## AgCuCdSiTe4 in I-4
HSE06+D3 results
formation energy: -0.20 eV per atom

## ordered ZnTe0.25Se0.75 in R3m
r²SCAN+rVV10 results
volume: 23.9 Å³ per atom

## K6 Mg1 O4 in P63mc
HSE results
theoretical band gap: 3.22 eV

## LaCuSe2 in P21/c
a search for surface states (r²SCAN) results
theoretical reach of empty surface states into the gap: 0.00 eV
theoretical reach of filled surface states into the gap: 0.02 eV
theoretical part of the gap that surface states fill: 0.02 eV

## AgMg8Al15O32 in R-3m
r²SCAN results
remark: the magnetic order is undecided
largest atomic moment: 0.76 μB
magnetisation: 0.04 T
lead of parallel spins over the best other order: 0.0 meV per magnetic atom

## Cd1 Sb2 Si1 in I-42d
the study of doping limits (r²SCAN, against HSE06's band edges) results
n-type doping limit below the conduction-band bottom: 0.19 eV
p-type doping limit above the valence-band top: -0.05 eV
lower doping limit: -0.05 eV

## ThSn2 in Cmcm, (001) surface
r²SCAN results
surface energy: 0.95 J/m²

## β′-lithium nickel phosphate
r²SCAN+U results
largest atomic moment: 1.73 μB
magnetisation: 0.00 T
lead of parallel spins over the best other order: -7 meV per magnetic atom
observed: LiNiPO4 (Pnma): ordered moment = 2.2 μB (for Ni, give or take 0.2, at 5 K, by neutron diffraction, on a single crystal)